{"compound": "GaAl3N4", "space_group": "Cm, no. 8", "method": "HSE06@PBE", "calculated smallest direct gap [eV]": 4.853, "experiment": "Al0.75Ga0.25N (alloy, wurtzite, P63mc): band gap = 5.25 eV (film, 300 K, deep-UV photoluminescence)"}
{"compound": "Ga4TeSe3", "space_group": "P3m1, no. 156", "system": "+2.4% uniaxial strain along [11-20], other dimensions held", "method": "vdW-DF-cx", "remark": "doubtful: the gap is so narrow that the bands may be inverted", "hole mass (harmonic mean over directions) [m_e]": 0.118}
{"compound": "CuInBr4", "space_group": "R-3m", "method": "MACE-MPA-0 (machine-learned potential)", "remark": "without LO-TO splitting", "highest zone-center phonon [cm-1]": 305}
{"compound": "Ge-IV", "system": "+1.5% biaxial strain in the (110) plane", "method": "Tersoff (force field)", "energy relative to the unstrained cell [meV/atom]": 3.847, "mean in-plane stress, positive in tension [GPa]": 1.927}
{"compound": "Cu2CoSnS4", "space_group": "Fmm2, no. 42", "system": "+3% uniaxial strain along [001]", "method": "SevenNet-0 (machine-learned potential)", "volume [Å³/atom]": 19.7, "experiment": "unstrained Cu2CoSnS4 (I-42m): volume = 19.63 Å³/atom (diffraction)"}
{"compound": "SiP2O7", "space_group": "P6_3/m, no. 176", "system": "started as P63/m", "method": "revPBE", "remark": "doubtful: it includes the strain energy of another functional's geometry", "formation energy [eV/atom]": -2.02}
{"compound": "Ta2MoHg", "space_group": "Fm-3m, no. 225", "system": "at 4 GPa", "method": "DFT-r2SCAN", "volume [Å³/atom]": 17.4}
{"compound": "TaNb2N3", "space_group": "P-6m2, no. 187", "system": "-3% biaxial strain in the (0001) plane", "method": "DFT-r2SCAN", "lattice constant a [Å]": 2.860, "lattice constant c [Å]": 8.743, "density [g/cm³]": 10.96, "mean distance to the nearest neighbour [Å]": 2.200, "shortest distance from N to its first shell of neighbours [Å]": 2.198, "longest distance from N to its first shell of neighbours [Å]": 2.208}
{"compound": "BaCaNb2O6", "space_group": "Amm2", "method": "SevenNet-0 (machine-learned potential)", "formation energy [eV/atom]": -2.75}
{"compound": "MnCo7", "space_group": "Cmm2, no. 35", "system": "+2% uniaxial strain along [100]", "method": "MACE-MPA-0 (machine-learned potential)", "volume [Å³/atom]": 11.1}
{"compound": "rutile TiO2", "system": "-2.4% biaxial strain in the (100) plane", "method": "Buckingham (force field)", "volume [Å³/atom]": 9.9, "experiment": "unstrained TiO2 (P42/mnm): volume = 10.38 Å³/atom (diffraction)"}
{"compound": "matlockite (PbFCl)", "system": "at 4 GPa", "method": "DFT-r2SCAN", "volume [Å³/atom]": 19.2, "experiment": "PbFCl (P4/nmm) at ambient pressure: volume = 20.40 Å³/atom (diffraction)"}